Crystal; Space group; System; Theory; Remark; Result; observed
cubic perovskite barium ruthenate; -; -; DFT (PBE); -; "unit-cell edge length a 4.044 Å; density ρ 7.189 g/cc; mean distance to the closest neighbouring atom 2.190 Å"; a = 4.006 Å (powder X-ray diffraction)
L12 TaCo3; Pm-3m; -; DFT (PBEsol); -; "density ρ 12.85 g/cc; mean distance to the closest neighbouring atom 2.538 Å; unit-cell edge length a 3.589 Å; mean distance d_avg of the 12 nearest atoms from the Ta site 2.538 Å"; density 12.25 g/cm³ (α, Cu3Au type, X-ray density, metastable phase, X-ray diffraction), a = 3.67 Å (diffraction)
rhombohedral Bi2FeGaO6; R3; -; MACE-MPA-0 (machine-learned potential); -; "elastic stiffness c44 38.53 GPa; Poisson's ratio ν_H in the Hill approximation 0.305; longitudinal sound velocity v_l (polycrystalline) 4.340 km/s; aggregate shear-wave velocity V_S 2.299 km/s; elastic Debye temperature θ_D 326.6 K"; -
defect chalcopyrite HgGa2Se4; I-4; +1% biaxial strain in the (001) plane; r2SCAN meta-GGA; -; "unit-cell edge length a 5.869 Å; cell length c 10.72 Å; density ρ 5.898 g/cc; mean distance to the closest neighbouring atom 2.463 Å; min. Ga–1NN distance 2.426 Å; longest Ga–neighbour distance in the first coordination sphere 2.426 Å"; unstrained HgGa2Se4 (defect chalcopyrite, I-4): a = 5.715, c = 10.78 Å (298 K), density 6.18 g/cm³
hexagonal trititanium aluminide; P6_3/mmc; +2.4% shear deformation between [0001] and [1-100]; DFT (PBEsol); -; theoretical bandgap energy 0.00 eV; unstrained Ti3Al (P63/mmc): band gap 0 eV (metallic, no gap)
monoclinic LiPd2FeO4; C2/m; under biaxial strain of +2% in the (010) plane; PET-OMat-S (machine-learned potential); -; cell volume per atom 11.6 A^3/atom; -
α-ThSi2-type LaSi2; I41/amd; -; r2SCAN meta-GGA; -; density of states within about 0.2 eV of the Fermi energy 0.427 states/eV per atom; -
monoclinic ordered Ga0.75Al0.25P; Cm; under biaxial strain of -1.5% in the (001) plane; DFT (PBE); -; "harmonic mean of the directional hole effective masses 0.294 mₑ; strain energy 4.649 meV/atom; mean in-plane stress σ_∥ (positive = tensile) -2.411 GPa"; -
Cu2AlSe2; I4/mmm; -; DFT (PBEsol); -; formation energy -0.06 eV per atom; -
rhombohedral RuCo2Ni2Si10; R3m; -; DFT (PBEsol); -; density of states within about 0.4 eV of the Fermi energy 0.287 states/eV per atom; -
rhombohedral PbZnSSe; R3m; -; GLLB-SC; -; harmonic mean of the directional hole effective masses 0.740 mₑ; -
monoclinic Cu2InGaO4; P2/m; -; MACE-MPA-0 (machine-learned potential); -; K_0 129 GPa; -
pyrochlore lanthanum dititanate; Fd-3m; -; r2SCAN meta-GGA; -; cell volume per atom 12.9 A^3/atom; La2Ti2O7 (P21): volume 12.65 Å³/atom (diffraction)
trigonal GeTi3O8; P312; -4.5% [0001] uniaxial strain; DFT-LDA; doubtful; harmonic mean of the directional hole effective masses 2.575 mₑ; -
rhombohedral PbSiSb2; R3m; at 2 gigapascals; rVV10; -; cell volume per atom 30.3 A^3/atom; -
chalcopyrite copper gallium telluride; -; -0.75% [001] uniaxial strain; DFT (PBE); -; "strain energy 0.226 meV/atom; uniaxial stress σ (positive in tension) -0.324 GPa"; -